formula & symmetry & system & functional & result & lab value \\
\hline
hexagonal CuZrSi & P6_3/mmc, no. 194 & - & r²SCAN & magnetic moment per atom 0.0 μ_B/atom & - \\
cubic ThCs2Cl6 & Fm-3m, no. 225 & - & HSE & calculated Eg (direct) 6.39 eV & - \\
monoclinic AlCl3 & C2/m, no. 12 & - & r²SCAN+rVV10 & atomic volume 22 Å^3/atom & volume = 22.09 Å³/atom (diffraction) \\
tetragonal CaRbAs & P4/nmm, no. 129 & temperature: 300 & Boltzmann equation in PET-MAD (on a structure that the potential relaxed and DFT didn't) & Λ50 at room temperature (phonon BTE, MLIP) 4.1 nm & - \\
trigonal ZnBaAsH & P3m1, no. 156 & - & r²SCAN & calculated Kane energy at the minimum direct band gap 0.53 eV; calculated blueshift of the optical absorption onset from the electronic band gap 0.20 eV & - \\
monoclinic LiKSeO3 & Cc, no. 9 & - & r²SCAN & enthalpy of formation -1.6 eV/atom & - \\
sulvanite-type VCu3Se4 & - & - & strained cells' levels (r²SCAN, without spin-orbit coupling) & deformation potential Ξ of the conduction band 1.7 eV & - \\
rhombohedral PtGeS & R3m, no. 160 & - & HSE & calculated band gap 0.5 eV & - \\
sulvanite NbCu3S4 & P-43m, no. 215 & temperature: 600, bands: hse06, carriers: electrons, doping: 21 & AMSET (r²SCAN's bands fitted to HSE06's, with spin-orbit coupling) & thermopower from AMSET at 600 K for electron doping of 10²¹ cm⁻³ -125 μV K⁻¹; maximum n-type power factor at 600 K (AMSET) 44.6 μW/(cm K²); ZT at optimal n-type doping (T = 600 K, assumed κL) 1.50 & - \\
KC2N3 & C2/m & - & HSE06+D3 & enthalpy of formation -0.2 eV/atom & - \\
RbZn4Sb3 & P4/mmm & - & r²SCAN+rVV10 & magnetic moment per atom 0.0 μ_B/atom & - \\
Bi2SiO5 & Cmc21 & - & r²SCAN, of the electrons alone, at long wavelengths & RI 2.133; birefringence magnitude 0.141 & - \\